Simulation summary

- SnGe2SeTe2 (space group No. 156), neutral tellurium vacancy (V_Te) (6-fold site), 24-atom cell, from the pure elements: AM05+SOC (remark: doubtful: it includes the strain energy of another functional's geometry) formation energy E_f 1.8 eV
- MoGeSi (space group No. 31), (100) facet, 3.4 Å film: LDA mean density of states in a window of roughly ±0.2 eV centred on E_F 0.585 states/eV per atom
- ilmenite-type ZnTiO3: MACE-MPA-0 (machine-learned potential) formation energy per atom -2.5 eV/atom [expt.: formation enthalpy -309.1 kcal/mol (298 K)]
- Zn4CdSSe2Te2 (space group No. 8): HSE06@PBE calculated energy band gap 1.6 eV
- AlN (space group F-43m), (110) surface, 9.3 Å film: PBE0@PBE calculated energy band gap 4.6 eV [expt.: bulk AlN (zinc blende, F-43m): band gap 5.34 eV (indirect)]
- SiTe2, neutral silicon on the tellurium site (Si_Te) in a sheet, 36-atom cell, Te-rich: PBEsol (remark: doubtful: it includes the strain energy of another functional's geometry) formation energy E_f 0.2 eV
- BaFe2P2O8 (space group No. 2), (100) facet, 4.0 Å film: vdW-DF-C09 (remark: doubtful: it includes the strain energy of another functional's geometry) surface energy σ 0.8 J m-2
- Co2Ni3Cu (space group No. 8): MACE-MPA-0 (machine-learned potential) bulk modulus B 183 GPa
- MgZnNF (space group No. 187), (11-20) facet, 7.0 Å film: HSEsol calculated minimum direct band gap 2.672 eV
- ScCu2GaO4 (space group No. 164): PBE unit cell dimension a 3.134 Å, unit-cell parameter c 11.50 Å
- Co3Mn (space group Pm-3m), (111) surface, 7.9 Å film: PET-OMat-S (machine-learned potential) surface energy σ 2.3 J m-2
- Al2NP (space group No. 160), neutral nitrogen vacancy (V_N), 28-atom cell: PBEsol+D3(BJ) (remark: doubtful: the moment doesn't fit the electron count, so bands are partly filled on this k-mesh) total magnetic moment per cell 0.783 μ_B, maximum spin magnetic moment on a single atom 0.034 μ_B
- Ta2O5 (space group Pmmn), (100) surface, 7.7 Å film: PBEsol E_vac − E_CBM 3.9 eV [expt.: Ta2O5 (phase not stated): electron affinity 3.3 eV]
- Bi2Te2Se (space group No. 166), neutral selenium on the bismuth site (Se_Bi), 35-atom cell: LDA (remark: doubtful) total magnetic moment per cell 0.000 μ_B, maximum spin magnetic moment on a single atom 0.000 μ_B
- Ga3SbAs2 (space group No. 156), neutral antimony vacancy (V_Sb) (site 1 of 2), 48-atom cell: vdW-DF (remark: doubtful) total magnetic moment per cell 0.363 μ_B, maximum spin magnetic moment on a single atom 0.069 μ_B
- WMoGeSi3 (space group Amm2), (010) surface, 6.8 Å film: LDA (remark: doubtful: it includes the strain energy of another functional's geometry) surface energy σ 2.4 J m-2
- PdPtSbBi (space group No. 156), (11-20) facet, 4.2 Å film: BLYP E_vac − E_F 3.5 eV
- CsLiS (space group No. 194), (11-20) facet, 4.3 Å film: r2SCAN surface energy σ 0.3 J m-2
- Al4P2AsSb (space group No. 111), neutral arsenic vacancy (V_As), 32-atom cell, from the pure elements: PET-OMat-S (machine-learned potential) formation energy E_f 2.7 eV
- In4GaSb3As2 (space group Cm): PBEsol theoretical density 5.641 g cm⁻³, ⟨d_NN⟩ 2.630 Å, unit cell dimension a 22.96 Å, b 4.443 Å, unit-cell parameter c 6.257 Å, β angle of the conventional unit cell 105.6 degrees
- AgCu3O2 (space group No. 166), neutral silver on the copper site (Ag_Cu), 24-atom cell: HSE06 calculated largest gap near E_F 1.864 eV, calculated highest occupied to lowest unoccupied eigenvalue gap 1.864 eV
- ordered Ga0.25Al0.75N (space group No. 156), (11-20) facet, 6.3 Å film: HSE06@PBE E_vac − E_CBM 2.9 eV
- GaAlAsSb (space group No. 6): r2SCAN volume 26 Å3/atom
- In2AlNP2 (space group No. 156), (11-20) facet, 5.8 Å film: LDA E_vac − E_CBM 4.7 eV
- Ba2CaMoO6 (space group No. 225), (110) facet, 12.0 Å film: PBE surface energy σ 0.8 J m-2
- ordered Zr0.5Ti0.5Se2 (space group No. 10): PBE+D3(BJ) average layer spacing d_avg 5.927 Å
- tetragonal SrSnO3 (space group I4/mcm): LDA volume 13 Å3/atom [expt.: SrSnO3 (Pnma): volume 13.13 Å³/atom (diffraction)]
- Be2Cd4ZnHgSe8 (space group No. 8): PET-OMAD-S (machine-learned potential) G_Hill 19.47 GPa, Young's modulus (Voigt–Reuss–Hill average) 52.28 GPa, ω_max(Γ) of the simulation cell 473.6 cm⁻¹, energy relative to the composition-weighted average of BeCd2ZnSe4 and BeCd2HgSe4 in their Pm forms 1.844 meV per atom
- diamond cubic Si (space group No. 227), (111) facet, 12.5 Å film, hydrogen-capped: LDA E_vac − E_CBM 4.0 eV
- WHfS2Te2 (space group P-6m2), P substituting for Te, 1 in 8: PBE mean density of states in a window of roughly ±0.4 eV centred on E_F 0.406 states/eV per atom
- ordered InP0.75As0.25 (space group No. 160): PW91 calculated highest occupied to lowest unoccupied eigenvalue gap 0.189 eV
- Ag2As2S3Te3 (space group Cm): LDA mean density of states in a window of roughly ±0.4 eV centred on E_F 0.353 states/eV per atom